formula & symmetry & case & theory & remark & result & experiment \\
\hline
trigonal InAlN$_2$ & P3m1 & - & SevenNet-l3i5 (machine-learned potential) & - & Voigt–Reuss–Hill shear modulus 69.21 GPa; E$_{Hill}$ 179.6 GPa; elastic stiffness c11 246.5 GPa; elastic stiffness c12 110.2 GPa; elastic stiffness c13 82.93 GPa; elastic stiffness c33 284.4 GPa & - \\
GeSi5N8 & Pm & - & PBEsol & - & electron effective mass m* 0.50 mₑ & - \\
2H-WSSe & P6$_3$mc & -1% biaxial strain in the (0001) plane & PET-OMAD-S+D3(BJ) (machine-learned potential) & - & atomic volume 17 A^3/atom & - \\
VPt$_2$S$_6$ & - & two-dimensional (2D) nanosheet & PBE & - & mean nearest-neighbor separation 2.398 angstrom; thickness t measured between outermost atomic centres 2.707 angstrom; lattice constant a 3.493 angstrom; lattice parameter b 18.07 angstrom; average distance from the S site to its 3 nearest neighbors 2.403 angstrom & - \\
RbGe2AsBr2 & P-6m2 & - & r²SCAN & - & Voigt–Reuss–Hill shear modulus 14.93 GPa; E$_{Hill}$ 39.12 GPa; elastic stiffness c11 45.41 GPa; elastic stiffness c12 26.00 GPa; elastic stiffness c13 25.10 GPa; elastic stiffness c33 70.45 GPa & - \\
trigonal K$_3$LiCr$_2$O$_8$ & P$\bar{3}$m1 & - & PBE & - & atomic volume 16 A^3/atom & - \\
orthorhombic TiVGe$_2$ & Pmm2 & - & r²SCAN & doubtful: it includes the strain energy of another functional's geometry & ΔE$_f$ -0.3 eV per atom & - \\
tetragonal NaLaGe$_2$O$_6$ & I$\bar{4}$2m & - & MACE-MPA-0 (machine-learned potential) & - & atomic volume 11 A^3/atom & - \\
cubic InAlSb$_2$ & F$\bar{4}$3m & - & PBEsol & - & calculated lowest direct bandgap 0.476 eV & - \\
hexagonal Ru$_3$Ni & P$\bar{6}$m2 & - & r²SCAN & - & atomic volume 13 A^3/atom & - \\
Sr2HfRuO6 & I4/m & -1% (001) biaxial strain & MACE-MPA-0 (machine-learned potential) & - & strain energy 2.136 meV per atom; mean in-plane stress (negative in compression) -2.601 GPa & - \\
trigonal HfNbAlC & P$\bar{3}$m1 & +1.5% uniaxial strain along [0001] & r²SCAN & - & lattice constant a 3.174 angstrom; cell parameter along the c axis 14.33 angstrom; ρ$_{calc}$ 8.247 g/cm3; mean nearest-neighbor separation 2.392 angstrom; minimum first-shell distance around Hf 2.235 angstrom; distance from hafnium to the furthest atom in its first coordination sphere 2.235 angstrom & - \\
orthorhombic NdGeSi & Imma & -1.5% biaxial strain in the (001) plane & LDA & - & calculated band gap 0.0 eV & - \\
HfSSe & - & two-dimensional (2D) nanosheet & PBEsol & - & IP 5.7 eV & - \\
Fe2Co7Ni & P3m1 & +1.5% biaxial strain in the (0001) plane & PBE & - & ε$_{zz}$ (z normal to the (0001) plane) -0.918 % & - \\
orthorhombic FePtPdNi & Pmmm & - & LDA (VWN) & - & total magnetic moment per atom 1.1 Bohr magnetons per atom & - \\
layered perovskite LiLaNb$_2$O$_7$ & I$\bar{4}$m2 & - & PBEsol & - & atomic volume 13 A^3/atom & - \\
monoclinic SnGeTe$_2$ & Cm & +2.25% biaxial strain in the (001) plane, other dimensions held & PBEsol & - & mean nearest-neighbor separation 2.904 angstrom; minimum first-shell distance around Te 2.842 angstrom; distance from tellurium to the furthest atom in its first coordination sphere 3.310 angstrom & - \\
tetragonal FeTe (iron(II) telluride) & P4/nmm & on the lattice of FeSe & LDA & - & total magnetic moment per atom 1.0 Bohr magnetons per atom & - \\
rhombohedral LaLuAl$_2$O$_6$ & R3 & +1% biaxial strain in the (0001) plane & PBE & - & lattice constant a 5.386 angstrom; cell parameter along the c axis 13.06 angstrom; ρ$_{calc}$ 7.040 g/cm3; mean nearest-neighbor separation 1.999 angstrom; minimum first-shell distance around Al 1.912 angstrom; distance from aluminum to the furthest atom in its first coordination sphere 1.972 angstrom & - \\
Be2Zn2STe3 & Cm & +1% biaxial strain in the (001) plane & PBEsol & - & atomic volume 23 A^3/atom & - \\
monoclinic PbGe$_2$SiO$_8$ & P2 & - & HSE06@PBE & - & calculated lowest direct bandgap 2.446 eV & - \\
orthorhombic MgZn$_3$O$_4$ & Pmm2 & - & HSE06@PBE & - & calculated band gap 3.0 eV & Mg0.25Zn0.75O (alloy, wurtzite, P63mc): band gap = 3.8 eV (film, 300 K, optical absorption) \\
monoclinic zirconium dioxide & P2$_1$/c & - & HSE06@PBE & - & calculated lowest direct bandgap 5.630 eV & smallest direct gap = 5.3 eV (monoclinic, electron energy loss spectroscopy) \\
tetragonal LiBiS$_2$ & P4/mmm & - & PBE & - & lattice constant a 4.006 angstrom; cell parameter along the c axis 5.448 angstrom; ρ$_{calc}$ 5.319 g/cm3; mean nearest-neighbor separation 2.724 angstrom; minimum first-shell distance around S 2.724 angstrom; distance from sulfur to the furthest atom in its first coordination sphere 2.832 angstrom & - \\
BiAs3Se3Te3 & - & sheet, on the lattice of BiSb3Se3Te3 & PBEsol & doubtful: the gap is so narrow that the bands may be inverted & reciprocal of the direction-averaged inverse hole effective mass 0.540 mₑ & - \\
BaAg2O2 & I41/amd & +0.5% biaxial strain in the (110) plane & PW91 & - & strain energy 0.312 meV per atom; mean in-plane stress (negative in compression) 0.509 GPa & - \\
orthorhombic TiSi$_3$O$_8$ & Immm & - & HSE06 & - & calculated band gap 3.6 eV & - \\
trigonal HgAgBrI & P3m1 & on the lattice of AuAgBrI & PBE+D3(BJ) & - & mean nearest-neighbor separation 2.888 angstrom; average distance from the Hg site to its 7 nearest neighbors 2.976 angstrom & - \\
monoclinic TaNb$_2$VO$_{10}$ & Pm & -0.75% biaxial strain in the (001) plane & PBEsol & - & lattice constant a 3.895 angstrom; lattice parameter b 3.744 angstrom; cell parameter along the c axis 12.73 angstrom; ρ$_{calc}$ 5.168 g/cm3; mean nearest-neighbor separation 1.828 angstrom; minimum first-shell distance around V 1.605 angstrom & - \\
rhombohedral LaYGeI$_2$ & R3m & +3% biaxial strain in the (0001) plane, other dimensions held & PET-OMAD-S+D3(BJ) (machine-learned potential) & - & strain energy 11.55 meV per atom; mean in-plane stress (negative in compression) 1.827 GPa & - \\
ScYN2 & P4/mmm & - & PBE & without LO-TO splitting & top zone-centre optical mode 512 cm⁻¹ & - \\